Computed values

Compound & Space group & Functional & Volume [Å³ per atom] & experiment \\
\hline
InS & P-6m2 & PET-OMat-S+D3(BJ) (machine-learned potential) & 26.2 & InS (Pnnm): volume = 23.29 Å³/atom (diffraction) \\